formula	symmetry	method	average volume per atom [A^3/atom]	lab value
CoFe	Pm-3m	PET-OMat-S (machine-learned potential)	11	volume 11.66 Å³/atom (diffraction)
Ir2Rh3Pt2	C2/m	BEEF-vdW	15	-
ordered Hf0.5Ti1.5Ga	Pmc2_1	PET-OMAD-S (machine-learned potential)	17	-
Ca2LaGaN	Cmmm	HSE06 hybrid DFT	24	-